With r²SCAN, we obtain for Ti2VMoN2 (Imm2, No. 44) (uniaxially strained by -2% along [001]) a longest distance from Ti to its first shell of neighbours of 2.134 Å and a mean transverse strain of 0.522 %. With WC, we obtain for zinc-blende InSb (F-43m) (+2.4% uniaxial strain along [001], other dimensions held) a calculated band gap of 0.0 eV. In the lab, unstrained InSb (zinc blende, F-43m) shows a band gap of 0.24 eV. Calculations on SrOsIrSe6 (P312, No. 149) with PET-OMat-S (machine-learned potential) (remark: doubtful: it relaxed to a cell whose proportions differ from the given one's by over 8%) yield a bulk modulus of 30 GPa. With GGA-PBEsol, we obtain for Mo4SnPN2 (P-6m2, No. 187) a lowest optical phonon at the zone centre (negative if imaginary) of 76.52 cm⁻¹. With HSE, we obtain for Mn2CoSi (F-43m, No. 216) (with the lattice vectors of Mn2RuSi) a calculated band gap of 0.0 eV. Calculations on Sc4AgAl3 (Pmmm, No. 47) with SOGGA yield a volume of 19 Å³/atom. Calculations on VSn2S3Se3 (R3, No. 146) with rVV10 yield a volume of 24 Å³/atom. Calculations on Ga3AlP3Sb (R3m, No. 160) (with the lattice vectors of Ga3AlP3As) with PET-OMat-S (machine-learned potential) (remark: without LO-TO splitting) yield a highest zone-center phonon frequency of 461 cm-1. With AFQMC, we obtain for CuSiSbS (R3m, No. 160) a cohesive energy of 3.806 eV/atom. Calculations on MgHfO3 (C2/m, No. 12) with LDA yield a calculated smallest direct gap of 3.256 eV. Calculations on Cs2TaOCl5 (I4mm, No. 107) with SevenNet-l3i5 (machine-learned potential) yield a formation energy of -1.9 eV/atom. With HSE, we obtain for GaBAs2 (R3m, No. 160) (-0.5% (10-10) biaxial strain) a calculated band gap of 1.0 eV. With AM05, we obtain for Ba4Pb2BiAsSb2 (Pm, No. 6) (with the lattice vectors of Ba4Hg2BiAsSb2) a density of states within about 0.2 eV of the Fermi level of 0.197 states/eV per atom. Calculations on Sr3PCl3 (Pm-3m, No. 221) with GGA-PBEsol yield an elastic constant C44 of 16.24 GPa, a Poisson's ratio (Hill average) of 0.238, a longitudinal speed of sound in a polycrystal of 4.671 km/s, a transverse speed of sound in a polycrystal of 2.737 km/s and an elastic Debye temperature of 290.4 K. Calculations on Cs2H2FCl3 (Fmm2, No. 42) (uniaxially strained by -2.4% along [100]) with r²SCAN yield a longest distance from Cs to its first shell of neighbours of 3.529 Å and a mean transverse strain of 0.652 %. With OFR2, we obtain for InSc3Ag2 (P4/mmm) a density of states within about 0.2 eV of the Fermi level of 0.764 states/eV per atom.